HSE06+D3 run on C22Cl14 in C2/m (remark: doubtful: it relaxed to a cell whose proportions differ from the given one's by over 8%) finished: calculated Eg (direct) = 2.592 eV
r²SCAN run on GeSiO4 in Cmmm finished: length of lattice vector a = 6.045 Å, lattice parameter b = 6.111 Å, lattice parameter c = 2.770 Å, crystal density = 5.345 g/cm3, ⟨dNN⟩ = 1.803 Å
PBEsol+DMFT run on RuNi5 in Amm2 finished: largest long-lived d-shell local moment in the paramagnetic state = 0.357 μ_B, largest instantaneous d-electron local moment = 1.565 μ_B, effective mass enhancement = 1.924
PET-OMat-S+D3(BJ) (machine-learned potential) run on gallium sesquisulfide in I41md, +1% strain applied along the [001] axis finished: mean atomic volume = 24.1 Å^3/atom; vs measured: unstrained Ga2S3 (Cc): volume 21.34 Å³/atom (294 K, diffraction)
r²SCAN run on Ge4MnTe5 in I4 (remark: not the ground state) finished: highest spin magnetic moment among all atomic sites = 4.566 μ_B
optB88-vdW run on MoPt3 in R-3m finished: electronic DOS in a window of about ±0.2 eV centered on the Fermi energy = 0.899 states/eV per atom, average Fermi velocity = 4.842 10⁵ m/s
r²SCAN run on Ti3MnFe2 in P4/mmm finished: spin polarisation in the vicinity of the Fermi level = -54.20 %
GGA-PBEsol run on Rb2S4SeTe in P1, +1.2% strain applied along the [001] axis finished: average electron effective mass = 0.86 m_e